When monoclinic ordered Cs0.4Li0.6I (C2/m) (pressure: 6 GPa) is calculated with DFT (PBEsol), the static k value is 7.4.
When Mg2AgGaSe4 (I-42m) (+1.12% shear strain between [100] and [001]) is calculated with r2SCAN meta-GGA, the static k value is 8.0.
As measured, LuTaO4 (M'-type fergusonite, P2/a, P2/c) has a static permittivity of 16.2 (ceramic, 300 K, infrared reflectivity fit). We ran r2SCAN meta-GGA on tetragonal LuTaO4 (I4_1/a) and found that its static k value is 22.0.
When trigonal CsLiTeBr6 (P312) is calculated with r2SCAN meta-GGA, the static k value is 8.8.
We ran r²SCAN+D4 on tetragonal ordered ZnSe0.5S0.25Te0.25 (I-42m) and found that its static k value is 9.6.
When Ba2ScAuO4 (P4/mmm) (on the lattice of Ba2ScAgO4) is calculated with DFT-LDA, the static k value is 20.1.
We ran DFT (PBEsol) on cubic LiZrIrSi (F-43m) and found that its static k value is 28.1.
When hexagonal FrScSe2 (P6_3/mmc) is calculated with DFT (PBEsol), the static k value is 16.3.
We ran r2SCAN meta-GGA on monoclinic ordered In0.5Ga0.25Al0.25P (Cm) (biaxial ε_∥ = -2.4%, (100) plane) and found that its static k value is 11.2.
Experiment gives unstrained TiO2 (rutile, P42/mnm) a static permittivity of 100 (298 K). We ran DFT (PBEsol) on orthorhombic TiO2 (Pna2_1) (+2% strain along [010], no Poisson relaxation) and found that its static k value is 7.7.
We ran r2SCAN meta-GGA on Mg4SeTe3 (I-42m) (+0.8% biaxial strain in the (001) plane) and found that its static k value is 7.3.
We ran DFT (PBEsol) on tetragonal Sr4SbPBr2 (I-4m2) (pressure: 2 GPa) (remark: doubtful) and found that its static k value is 13.9.
We ran r²SCAN+D3(BJ) on trigonal Rb2LuScS4 (P-3m1) and found that its static k value is 11.8.
When trigonal ordered Ca2BO3Br0.5Cl0.5 (P3m1) is calculated with r²SCAN+D3(BJ)-ATM, the static k value is 12.2.
When trigonal Ba2H3Br (P-3m1) is calculated with BLYP, the static k value is 14.0.
We ran r²SCAN+D3(BJ) on SrV2PdO8 (P-3) and found that its static k value is 14.7.
When rhombohedral ZnHfO3 (R3c) is calculated with DFT (PBEsol), the static k value is 30.0.
When trigonal CaZnSbH (P3m1) is calculated with r2SCAN meta-GGA, the static k value is 20.8.
When monoclinic BaSrZnB2O6 (Cm) is calculated with r²SCAN+D3(BJ), the static k value is 12.9.
When chalcopyrite-type CuPN2 (-2.4% biaxial (110) strain at constant perpendicular cell length) is calculated with r²SCAN+D3(BJ), the static k value is 9.8.
We ran r2SCAN meta-GGA on CsH (R3m) and found that its static k value is 8.1.
We ran DFT (PBEsol) on Rb2HfBr6 (I4/m) and found that its static k value is 8.6.
We ran r2SCAN meta-GGA on tetragonal RbLiTeO4 (I-4) and found that its static k value is 5.1.
We ran AM05 on trigonal CaBeSbH (P3m1) and found that its static k value is 16.2.